First-principles data

Formula, Space group, Functional, Result, experiment
F₁₉MgO₅V₆, P1, hybrid DFT (HSE06), computed minimum direct energy gap 3.01 eV, -
BaN₂Si, Pnma, hybrid DFT (HSE06), computed minimum direct energy gap 3.03 eV; computed band gap with SOC 3.01 eV, "BaN2Si (Cmce): band gap 4.1 eV (powder, diffuse reflectance), optical gap 4.1 eV (roughly, at an unstated temperature)"